{"compound": "titanium orthosilicate (TiSiO₄)", "space_group": "No. 65", "system": "(001) plane strained biaxially by -1%", "method": "DFT (PBE)", "cell length a [angstrom]": 6.231, "b-axis lattice constant [angstrom]": 6.296, "lattice parameter c [angstrom]": 2.819, "crystal density [g/cm^3]": 4.202, "average nearest-neighbor distance [angstrom]": 1.831, "minimum distance from Ti to its nearest neighbors [angstrom]": 1.924}
{"compound": "WZrO₅", "space_group": "No. 6", "method": "DFT (PBEsol)", "cell length a [angstrom]": 3.883, "b-axis lattice constant [angstrom]": 3.794, "lattice parameter c [angstrom]": 6.572, "crystal density [g/cm^3]": 6.149, "average nearest-neighbor distance [angstrom]": 1.897, "conventional unit cell angle β [deg]": 97.88}
{"compound": "SnZnO2", "space_group": "P4mm", "method": "PBE+D3(BJ)", "cell length a [angstrom]": 3.872, "lattice parameter c [angstrom]": 4.452, "crystal density [g/cm^3]": 5.374, "average nearest-neighbor distance [angstrom]": 2.069}
{"compound": "In₂Cu₃ScO₆", "space_group": "No. 12", "method": "DFT (PBEsol)", "cell length a [angstrom]": 11.63, "b-axis lattice constant [angstrom]": 3.274, "lattice parameter c [angstrom]": 9.497, "crystal density [g/cm^3]": 5.816, "average nearest-neighbor distance [angstrom]": 1.906, "conventional unit cell angle β [deg]": 117.6}
{"compound": "CuAg₂Co", "space_group": "No. 160", "system": "ε_[0001] = -2%, uniaxial", "method": "DFT (PBE)", "cell length a [angstrom]": 2.770, "lattice parameter c [angstrom]": 26.45, "crystal density [g/cm^3]": 9.581, "average nearest-neighbor distance [angstrom]": 2.616, "minimum distance from Cu to its nearest neighbors [angstrom]": 2.500, "first-shell Cu bond distance (max.) [angstrom]": 2.770}
{"compound": "TiWN2", "space_group": "R-3m", "method": "DFT (PBE)", "cell length a [angstrom]": 3.006, "lattice parameter c [angstrom]": 15.16, "crystal density [g/cm^3]": 10.90, "average nearest-neighbor distance [angstrom]": 2.131, "minimum distance from Ti to its nearest neighbors [angstrom]": 2.115, "first-shell Ti bond distance (max.) [angstrom]": 2.115}
{"compound": "α-anhydrous beryllium sulfate", "system": "external pressure of 2 GPa", "method": "DFT (PBE)", "cell length a [angstrom]": 4.476, "lattice parameter c [angstrom]": 6.947, "crystal density [g/cm^3]": 2.507, "average nearest-neighbor distance [angstrom]": 1.505, "minimum distance from S to its nearest neighbors [angstrom]": 1.481, "first-shell S bond distance (max.) [angstrom]": 1.481, "expt.": "BeSO4 (tetragonal, I-4) at ambient pressure: a = 4.493, c = 6.894 Å; BeSO4 (α, tetragonal, I-4) at ambient pressure: density = 2.44 g/cm³"}
{"compound": "Mo5Ag", "space_group": "P2/m", "system": "+2% uniaxial strain along [001]", "method": "DFT (PBE)", "cell length a [angstrom]": 2.696, "b-axis lattice constant [angstrom]": 4.445, "lattice parameter c [angstrom]": 8.119, "crystal density [g/cm^3]": 10.04, "average nearest-neighbor distance [angstrom]": 2.696, "minimum distance from Ag to its nearest neighbors [angstrom]": 2.696}
{"compound": "Ga₅CoLu", "space_group": "No. 123", "method": "DFT (PBE)", "cell length a [angstrom]": 4.197, "lattice parameter c [angstrom]": 6.752, "crystal density [g/cm^3]": 8.134, "average nearest-neighbor distance [angstrom]": 2.606, "minimum distance from Co to its nearest neighbors [angstrom]": 2.466, "first-shell Co bond distance (max.) [angstrom]": 2.466, "expt.": "a = 4.146, c = 6.708 Å (HoCoGa5 type)"}
{"compound": "Na4LiF5", "space_group": "I4/mmm", "system": "+2% biaxial strain in the (001) plane", "method": "DFT (PBE)", "cell length a [angstrom]": 3.338, "lattice parameter c [angstrom]": 22.59, "crystal density [g/cm^3]": 2.558, "average nearest-neighbor distance [angstrom]": 2.207, "minimum distance from Li to its nearest neighbors [angstrom]": 2.081, "first-shell Li bond distance (max.) [angstrom]": 2.360}
{"compound": "PdCoSi₂", "space_group": "No. 4", "method": "DFT (PBEsol)", "cell length a [angstrom]": 4.590, "b-axis lattice constant [angstrom]": 4.612, "lattice parameter c [angstrom]": 4.604, "crystal density [g/cm^3]": 7.551, "average nearest-neighbor distance [angstrom]": 2.379, "conventional unit cell angle β [deg]": 91.80}
{"compound": "NaSbMn₂O₆", "space_group": "No. 99", "method": "PBE+U", "cell length a [angstrom]": 5.336, "lattice parameter c [angstrom]": 4.154}
{"compound": "c-boron monophosphide", "system": "ε_[111] = -1.5%, uniaxial", "method": "DFT (PBEsol)", "cell length a [angstrom]": 4.503, "crystal density [g/cm^3]": 3.040, "average nearest-neighbor distance [angstrom]": 1.937, "minimum distance from P to its nearest neighbors [angstrom]": 1.937, "first-shell P bond distance (max.) [angstrom]": 1.954, "strain averaged over the two transverse directions [%]": 0.149, "expt.": "unstrained BP (cubic, F-43m): density = 2.97 g/cm³; unstrained BP (zincblende, F-43m): a = 4.54 Å (298 K)"}
{"compound": "Hf2Zr2Se5Te3", "space_group": "Pm", "system": "+1.2% biaxial strain in the (100) plane", "method": "PBE+D3(BJ)", "cell length a [angstrom]": 9.048, "b-axis lattice constant [angstrom]": 3.813, "lattice parameter c [angstrom]": 9.214, "crystal density [g/cm^3]": 6.884, "average nearest-neighbor distance [angstrom]": 2.720, "minimum distance from Zr to its nearest neighbors [angstrom]": 2.668}
{"compound": "Pd₃La₄Eu₃", "space_group": "No. 186", "method": "PBE+U", "cell length a [angstrom]": 10.60, "lattice parameter c [angstrom]": 6.671}
{"compound": "Al₅Mo", "space_group": "No. 167", "method": "DFT (PBEsol)", "cell length a [angstrom]": 4.917, "lattice parameter c [angstrom]": 26.19, "crystal density [g/cm^3]": 4.195, "average nearest-neighbor distance [angstrom]": 2.713, "expt.": "a = 4.951, c = 26.23 Å (diffraction); Al5Mo (phase not stated): density = 3.981 g/cm³ (X-ray)"}